Computed values

| compound | space group | method | remark | result | lab value |
|---|---|---|---|---|---|
| CaHf3O | Cmcm | the bands' velocities (r²SCAN, with PBEsol's spin-orbit correction) | - | r2SCAN plasma energy including any spin-orbit correction 2.83 eV | - |
| Rb2WO4 | C2/m | AMSET without the carriers' screening of phonons (r²SCAN's bands fitted to HSE06's, with spin-orbit coupling) | - | ratio of POP to total scattering rate for electrons in the pristine crystal at T = 900 K 99 %; n-type power factor anisotropy at 900 K (AMSET, best-axis peak over worst-axis value at the same doping) 3.2; AMSET-calculated best-axis power factor (PF) at 900 K, maximized over electron concentration 1.9 μW/(cm K²); electron conductivity σn at 900 K (10¹⁹ electrons/cm³, AMSET) 4 S/cm; μn from AMSET at 900 K and 10¹⁹ electrons/cm³ 3 cm²/Vs | - |
| Hf3Co2In3 | P-62m | PBEsol | - | V/N 18.0 Å³/atom | - |
| WMo2MnB4 | Amm2 | r2SCAN | - | ΔHf -0.46 eV per atom | - |
| NaCrF4 | P21/c | Boltzmann equation in the hybrid HSE06 | without scattering by spins | ratio of largest to smallest principal lattice thermal conductivity at 300 K from the phonon Boltzmann equation at the HSE06 level 1.84; lowest directional lattice thermal conductivity at 300 K from the Boltzmann transport equation with HSE06 1.23 W/m·K; directionally averaged HSE06 κL at 300 K 1.7 W/m·K | - |
| hexagonal Ga2S3 | - | r2SCAN | - | net magnetic moment μ 0.00 μB/atom | - |
| CaCu3Ti4O12 | Im-3 | r²SCAN+U | - | calculated lowest direct bandgap 1.99 eV | smallest direct gap 2.2 eV (powder, optical absorption at room temperature) |
| C1b MnAuSn | - | r2SCAN | - | maximum on-site magnetic moment 4.25 Bohr magnetons; spontaneous magnetization 0.77 T; absolute spin polarisation at the Fermi level 24 %; FM stabilisation energy against the most favourable competing order 112 meV per magnetic atom | ordered moment 3.8 μB (for Mn), saturation moment per atom 1.267 μB (saturation magnetisation) |
| SrB6 | Pm-3m | r²SCAN, with independent particles | - | k (film, λ = 365 nm) 1.00; refractive index n of the film at 365 nm 3.24 | - |
| Ta3O7F | Cmmm | HSE06 | - | calculated lowest direct bandgap 4.43 eV | - |
| InSe(101) slab | I4/mmm | r2SCAN | - | surface formation energy 0.22 J m⁻² | - |
| Ti4VBi2 | I4/mcm | r²SCAN+Gutzwiller | - | Gutzwiller mass enhancement m*/m 1.10; Sommerfeld constant per mole of formula units from the Gutzwiller method 14.3 mJ/(mol K²); single-component local moment m_rms of the most magnetic site within the Gutzwiller approximation (GA) 1.78 Bohr magnetons | - |